With r2SCAN+rVV10, we obtain for triclinic Au2Ag3Br8 (P-1) a field gradient Vzz (Au) of 10.1 ×10²¹ V/m², a field gradient's asymmetry (Au) of 0.05, a quadrupole coupling size (Au) of 134 MHz and a highest NQR line (Au) of 66.9 MHz.
With r2SCAN+rVV10, we obtain for orthorhombic CdHg2Te2Se (Cmc2_1) a rms displacement at 298 K (Te, a) of 0.151 Å, a rms displacement at 298 K (Te, b) of 0.157 Å, a rms displacement at 298 K (Te, c) of 0.156 Å, a rms displacement at 298 K (Se, a) of 0.154 Å, a rms displacement at 298 K (Se, b) of 0.141 Å and a rms displacement at 298 K (Se, c) of 0.135 Å.
With HSE06, we obtain for Ca on La's site next to Mg on Al's site in rhombohedral LaAlO3 (R-3c) (remark: a level of Ca_La–Mg_Al may be missing) a transition level above valence band (0/-2) of 0.68 eV and a transition level below conduction band (0/-2) of 4.78 eV.
Calculations on a N_O center in rhombohedral GaLaO3 (R-3c) (at the chemical potential limit most favorable to the defect) with r2SCAN with HSE06 band edges yield a formation energy with Fermi level at valence band top (charge +2) of 0.04 eV.
With r2SCAN+U, we obtain for EuTiO3 (I4/mcm) a Neel temperature of 7.3 K, a mean field temperature of 9.7 K, a Curie Weiss temperature of 9.5 K, a magnon bandwidth of 0.94 meV and a fastest magnon speed of 0.038 km/s. When it is measured, the Néel temperature is 5.5 K (for Eu, of the Eu moments, from the specific heat, on a single crystal) and the Curie-Weiss temperature is 3.4 K (for Eu, from the inverse magnetic susceptibility, on a powder).
Calculations on orthorhombic ordered ZrI2.5Cl0.5 (Amm2) with r2SCAN+rVV10 shifted to the HSE06 gap yield a direct absorption at 589 nm of 18 per μm.
With r2SCAN+SOC, we obtain for orthorhombic MnBa2P2 (Ibam) an orbital moments (spins along [1 −0.06 0], Mn) of 0.005 μB and an orbital moments (spins along [0.22 1 0], Mn) of 0.004 μB.
With r2SCAN+SOC, we obtain for BiAsS3 (Pnma) (remark: The undoped crystal's own electrons and holes change the coefficient by 10 μV/K or more up to 10¹⁹ per cm³ at 900 K, and the second set's often at heavier doping and lower temperature too. Those values hang on the gap, and on giving electrons and holes the same relaxation time. r2SCAN usually makes a gap too narrow. HSE06 gives these bands a gap of 1.29 eV) a undoped Seebeck coefficient (a, 900 K) of -108 μV/K.
Calculations on S on N's site in SrTiN2 (P4/nmm) (site 2c at 0.25 0.25 0.68, in the growth that favours it most) with r2SCAN with HSE06 band edges (remark: further charges may be stable) yield a formation energy with Fermi level in mid gap of 1.14 eV.
With r2SCAN+SOC, we obtain for tetragonal InNi14V (P4/mmm) a magnetic anisotropy constant of 0.64 MJ/m³, a magnetic anisotropy energy of 0.055 meV per magnetic atom, a magnetic anisotropy field of 3.7 T, a magnetic hardness parameter of 2.08 and a bound on the energy product of 37 kJ/m³.
Calculations on Nb12MnAl3 (Pmmm) with r2SCAN yield a Curie temperature of 459 K, a mean field temperature of 578 K, a Curie Weiss temperature of 578 K and a magnon bandwidth of 132 meV.
Calculations on tetragonal Zn2LaPN4 (I-42m) with r2SCAN yield a rms displacement along one axis at 298 K (La) of 0.069 Å, a rms displacement along one axis at 298 K (Zn) of 0.073 Å, a rms displacement along one axis at 298 K (P) of 0.055 Å and a rms displacement along one axis at 298 K (N) of 0.072 Å.